We ran GGA-PBE on AgAl3 (C2/m) and found that its volume is 17 Å³ per atom.
We ran GGA-PBEsol on ThNi2Ge2 (I4/mmm) ((001) biaxial strain, ε = +0.75%) (remark: without LO-TO splitting) and found that its highest zone-center phonon frequency is 254 cm⁻¹.
In experiments on unstrained MnCr2S4 (Fd-3m), the ordered moment is 4.7 μB (powder, for Mn, 4.2 K, neutron diffraction). When MnCr2S4 (C2/m) (ε_[010] = +2.4%, uniaxial) is calculated with WC, the largest spin moment on one atom is 3.763 μB.
When InAsO4 (P3121) (on the lattice of InPO4) is calculated with GGA-PBEsol, the mean electron effective mass is 0.34 electron masses.
When GdRu2SiC (Cmcm) is calculated with PBE+U, the net magnetic moment is 1.4 μB per atom.
When Ga4PBi2Sb (I-42m) (+1.5% uniaxial strain along [001]) is calculated with GGA-PBEsol, the lattice constant a is 6.002 Å, the lattice constant c is 12.30 Å, the density is 6.369 g/cm³, the mean distance to the nearest neighbour is 2.514 Å, the shortest distance from P to its first shell of neighbours is 2.402 Å and the longest distance from P to its first shell of neighbours is 2.402 Å.
We ran Stillinger-Weber (force field) on CdZnSeTe (Pmm2) ((100) biaxial strain, ε = -1.6%) (remark: without LO-TO splitting) and found that its highest zone-center phonon frequency is 302 cm⁻¹.
We ran rigid-ion Morse (force field) on MgZnAl4O8 (F-43m) (-3% uniaxial strain along [001]) and found that its energy relative to the unstrained cell is 3.278 meV/atom and its uniaxial stress, positive in tension is -3.576 GPa.